First-principles data

crystal & space group & case & theory & result & experiment \\
\hline
AuI₂ & P2₁/c & - & r2SCAN+rVV10 & net magnetic moment 0.00 μB per atom & - \\
Co₂MnSi₂Tm & Pmn2₁ & - & r²SCAN & volume 14.4 Å³ per atom & - \\
La₂O₂Pt & I4/mmm & - & HSE06 & computed least direct gap 1.37 eV; density 8.30 g/cm³; energy above competing phases 110 meV/atom & - \\
Ta3W4Al & I4/mmm & - & GGA-PBE & density 16.12 g/cm³; energy above competing phases 152 meV/atom; cohesive energy 7.67 eV/atom; states at Fermi level 0.89 per eV per atom & - \\
C₂Si₂U₃ & I4/mmm & - & r²SCAN & volume 17.1 Å³ per atom & - \\
As₄Fe₄K & Cmmm & - & r2SCAN+rVV10 & largest atomic moment 2.67 μB; magnetisation 0.00 T; size of the spin polarisation at Fermi level 0.0 %; lead of parallel spins over the best other order -276.6 meV per magnetic atom & - \\
Cs₄In₂Li₂Pb₇ & C2 & - & r²SCAN & volume 43.1 Å³ per atom & - \\
Cu2SnS4 & R-3m & - & GGA-PBE & density 4.45 g/cm³; energy above competing phases 27 meV/atom; cohesive energy 3.50 eV/atom; states at Fermi level 0.28 per eV per atom & - \\
CoFe3O6 & Cm & - & HSE06 & formation energy -1.58 eV per atom & - \\
B₆NbScV & P6̄m2 & - & r²SCAN & net magnetic moment 0.00 μB per atom & - \\
Cs4Na2Se3 & C2/m & - & GGA-PBE & formation energy -1.06 eV per atom & - \\
Mn₂NiO₄ & P4₁22 & - & r²SCAN & formation energy -1.84 eV per atom & - \\
FeCo2B & Cmcm & - & GGA-PBE & largest atomic moment 2.35 μB; magnetisation 1.43 T; size of the spin polarisation at Fermi level 55 %; lead of parallel spins over the best other order 49 meV per magnetic atom & - \\
BeN₂Zn₂ & P6₃/mmc & - & HSE06 & formation energy -0.23 eV per atom & - \\
BiP₂RbS₆ & P2₁ & - & r2SCAN+rVV10 & formation energy -0.64 eV per atom & - \\
As₂MnO₅ & P1 & - & r2SCAN+U & density 3.83 g/cm³; energy above competing phases 24 meV/atom & - \\
FTl & I2₁3 & - & GGA-PBE & density 9.15 g/cm³; energy above competing phases 125 meV/atom; cohesive energy 3.19 eV/atom & FTl (Pbcm): cohesive energy 582 kJ/mol (heats of formation); FTl (α): density 8.36 g/cm³ \\
Ba₂O₄Re & I4/mmm & - & a learned potential, which relaxed it where DFT didn't & volume, as a learned potential alone relaxes it 15.22 Å³ per atom; formation energy, as a learned potential alone relaxes it -2.496 eV per atom; energy above rivals, as a learned potential alone relaxes it 41 meV per atom & - \\
Cu2FeSiS4 & P-4m2 & - & r²SCAN & volume 18.0 Å³ per atom & - \\
Cs5Fe4S9 & C2/m & - & r²SCAN & formation energy -1.03 eV per atom & - \\
AlMo₃Se₃ & P6₃/m & - & r²SCAN & net magnetic moment 0.00 μB per atom & - \\
BaGa₂NaSn₂ & P6₃/mmc & no spin & r²SCAN & formation energy -0.42 eV per atom & - \\
Cl₆FeK₃Na & P2₁/m & - & r2SCAN+U & volume 42.2 Å³ per atom & Cl6FeK3Na (R-3c): volume 26.34 Å³/atom (293 K, diffraction) \\
B₂OsW₃ & Fmm2 & - & r²SCAN & bulk modulus 362 GPa & - \\